Simulation summary

Bi2MnO6Sc (P21/c)
functional: r2SCAN
magnetization M: 0.0 μ_B/atom

Ba6Ni5O15 (R32)
functional: r2SCAN with the gap of HSE06, with independent particles
extinction coefficient k of the film at 365 nm: 0.10
film refractive index at 365 nm: 2.62

AgNiF6 (P-1)
functional: r2SCAN
G-modulus: 19 GPa
Young's modulus (Y): 50 GPa

CsAgTe2 (C2/m), (001) surface
functional: r2SCAN+rVV10
VBM depth below vacuum: 3.5 eV

Al4GeO8 (C2/m), temperature: 300, grain: 20
functional: Boltzmann equation in PET-MAD, on a structure that the potential relaxed and DFT didn't
proportion of lattice thermal conductivity due to interband phonon tunnelling at 300 K (Boltzmann transport, machine-learned interatomic potential): 2.07 %
relative contribution of four-phonon processes to the scattering of heat-carrying modes at 300 K, from the Boltzmann transport equation with a machine-learned potential: 2.9 %
phonon mean free path at 50% cumulative lattice thermal conductivity at 300 K (BTE, machine-learning potential): 46.6 nm
κ_L along a at 300 K (MLIP, BTE): 15.62 W/m-K
κ_lat along the b axis at 300 K from the phonon Boltzmann equation with a machine-learned potential: 41.27 W/m-K
κ_L,c(300 K) from MLIP + phonon BTE: 20.69 W/m-K

Ga2MgMn2O8 (Imm2)
functional: r2SCAN+U
calculated band gap: 2.0 eV

AgZn2AlTe4 (I-42m), (001) surface
functional: r2SCAN
γ_surf: 0.4 J m⁻²

ordered MgTe0.25Se0.5S0.25 (P63/mmc)
functional: r2SCAN+rVV10
ΔE_f: -1.4 eV per atom

beta-BaH2O2
functional: r2SCAN+rVV10
magnetization M: 0.0 μ_B/atom

MgPd2Si (Pnma)
functional: r2SCAN+rVV10
G-modulus: 25 GPa
Young's modulus (Y): 69 GPa

zinc-blende MgTe
functional: Boltzmann equation in r2SCAN+rVV10
off-diagonal share of the lattice thermal conductivity at 300 K from r2SCAN Boltzmann transport: 0.73 %
κ_L,max/κ_L,min at 300 K (r2SCAN, BTE): 1.00
r2SCAN BTE phonon thermal conductivity κ_ph in the direction of poorest heat conduction at 300 K: 15.24 W/m-K
r2SCAN Boltzmann-equation mean phonon linewidth relative to frequency at 300 K: 0.83 %
mean phonon thermal conductivity κ_ph at 300 K calculated using r2SCAN with van der Waals corrections: 15.2 W/m-K

CrN2Ti (R-3m)
functional: r2SCAN+U
G-modulus: 191 GPa
Young's modulus (Y): 464 GPa

ordered CuGa0.5Al0.5S2 (I-4), pair: Al Ga
functional: a learned potential, in random cells that it relaxed and DFT didn't
E_ord (MLIP energies, cells relaxed with the MLIP and not DFT): -1 meV/atom

Nb4Ta4Ti (I4/mmm)
functional: r2SCAN
maximum local magnetic moment: 0.61 μB
magnetization: 0.00 T
absolute spin polarisation at the Fermi level: 0.00 %
magnetic energy difference ΔE = E_other − E_FM (lowest-energy other order): -12 meV per magnetic atom

AlTaZn (Cmcm), (100) slab
functional: r2SCAN
γ_surf: 2.2 J m⁻²

BeS4Zn3 (R3m)
functional: HSE06, without spin-orbit coupling
calculated band gap energy E_g of the photodiode material: 3.83 eV

GaNaTe2 (I4/mcm)
functional: Boltzmann equation in r2SCAN
r2SCAN Boltzmann-equation mean phonon linewidth relative to frequency at 300 K: 9.86 %

C36 MgNi2 (P63/mmc), wavelength: 1000, thickness: 10
functional: r2SCAN+rVV10, for the best-conducting or the mean polarisation
remark: above a zero of ε1 at 3.73 eV that is too damped to count
lowest plasmon energy for the most conductive or the average polarisation: 11.42 eV

ordered Cd0.5Zn0.5Te0.5Se0.5 (R3m), temperature: 300, mass of: Zn, mass: 112.4
functional: Boltzmann equation in r2SCAN+rVV10, with Zn's mass set to 112.4
relative coherence contribution to the lattice thermal conductivity at 300 K (BTE, r2SCAN, one element's mass changed): 1.24 %
four-phonon contribution to the total scattering rate of heat-carrying phonons at 300 K with one element's mass modified (BTE, r2SCAN): 22.5 %
phonon MFP at 50% κ_L accumulation at 300 K from the r2SCAN BTE with the atomic mass of one element modified: 173.5 nm
κ_ph,a (300 K, r2SCAN BTE, modified mass for one atomic species): 7.01 W/m-K
phonon thermal conductivity along the b axis at T = 300 K from r²SCAN Boltzmann transport calculations with the mass of one atomic species modified: 7.01 W/m-K
κ_L along c at 300 K (r2SCAN BTE, mass of one atomic species changed): 6.71 W/m-K

BeK4P2 (R-3m)
functional: HSE06+D3
cell volume per atom: 30 A^3/atom
observed: volume = 32.36 Å³/atom (diffraction)

Ni4Y3Zn2 (Amm2)
functional: r2SCAN+rVV10, harmonic
square root of the one-axis MSD of zinc atoms at 298 K calculated with the r²SCAN functional: 0.096 Å

ordered Mg0.5Hg0.5S (P-4m2)
functional: HSE06
magnetization M: 0.0 μ_B/atom

ZnGaAsS (R3m)
functional: r2SCAN
lattice thermal conductivity along the a axis at 300 K from the Boltzmann transport equation with r2SCAN: 20.40 W/m-K
phonon thermal conductivity along b at 300 K from r²SCAN Boltzmann transport calculations: 20.40 W/m-K
lattice thermal conductivity along [001] at 300 K obtained by solving the BTE with r2SCAN force constants: 19.97 W/m-K
Λ at κ_cum/κ_L = 0.5 (r2SCAN phonon BTE, 300 K): 198.8 nm
isotopically pure average lattice thermal conductivity at 300 K (r2SCAN, BTE): 20.82 W/m-K
four-phonon scattering rate of heat-carrying phonons normalized to their total rate at 300 K (Boltzmann equation, r2SCAN functional): 9.7 %

ordered Ga0.5Al0.5P (P-4m2), temperature: 300, grain: 2
functional: Boltzmann equation in r2SCAN
BTE-calculated mean phonon thermal conductivity κ_ph at 300 K using the r²SCAN functional: 52.64 W/m-K
r2SCAN BTE phonon thermal conductivity κ_ph in the direction of poorest heat conduction at 300 K: 43.33 W/m-K
κ_L,max/κ_L,min at 300 K (r2SCAN, BTE): 1.32
r2SCAN Boltzmann-equation mean phonon linewidth relative to frequency at 300 K: 0.44 %
off-diagonal share of the lattice thermal conductivity at 300 K from r2SCAN Boltzmann transport: 0.10 %
κ_l,avg at T = 300 K and grain size d = 2 nm from r²SCAN Boltzmann transport calculations: 1.39 W/m-K